## AcP in Fm-3m
r²SCAN+rVV10 results
bulk modulus B: 71 GPa

## TiO2-II
r²SCAN results
bulk modulus B: 229 GPa
measured: bulk modulus 206 GPa (quasi-hydrostatic compression in a laser-heated diamond anvil cell)

## Ba2LaFe3O8 in P4/mmm
r²SCAN+U results
bulk modulus B: 140 GPa

## LaCuMgS3 in Cmcm
r²SCAN results
bulk modulus B: 78 GPa

## Ga3Al2O6(AsO4) in C2/m
r²SCAN+rVV10 results
bulk modulus B: 146 GPa

## Ni2SiTe in R3m
r²SCAN results
bulk modulus B: 78 GPa

## Mn3Rh2Ir2 in I4/mmm
r²SCAN results
bulk modulus B: 209 GPa

## Ca5Ag2Sb in I4/mcm
r²SCAN+rVV10 results
bulk modulus B: 36 GPa

## Sr5La2Pd17 in P-3m1
r²SCAN results
bulk modulus B: 103 GPa

## Sc2Co3Ga in P-3m1
r²SCAN results
bulk modulus B: 111 GPa

## LiAsTeO6 in P-31c
r²SCAN results
bulk modulus B: 83 GPa

## Be6PbGe5P12 in C2
r²SCAN results
bulk modulus B: 87 GPa

## BaMgO2 in P3121
r²SCAN results
bulk modulus B: 86 GPa

## Li5BiMgSn5O16 in C2221
r²SCAN results
bulk modulus B: 91 GPa

## SrCa(O2)2 in P2/c
r²SCAN results
bulk modulus B: 89 GPa

## Fe35Ga2Al7Si26 in R-3
r²SCAN results
bulk modulus B: 259 GPa

## Mn6In2O9 in P-31m
r²SCAN results
bulk modulus B: 140 GPa

## LaLuO2 in R-3m
r²SCAN results
bulk modulus B: 130 GPa

## Mg5Bi2Te2 in P-4m2
r²SCAN+rVV10 results
bulk modulus B: 37 GPa

## Ti3Te2O12 in P321
r²SCAN results
bulk modulus B: 93 GPa

## Sr2Dy2Cu4Mg2S9 in C2/m
r²SCAN results
bulk modulus B: 64 GPa

## CaAu in Pnma
r²SCAN results
bulk modulus B: 54 GPa

## KInSe in P63mc
r²SCAN+rVV10 results
bulk modulus B: 22 GPa

## Rb6Ta5V5O28 in Pm
r²SCAN results
bulk modulus B: 90 GPa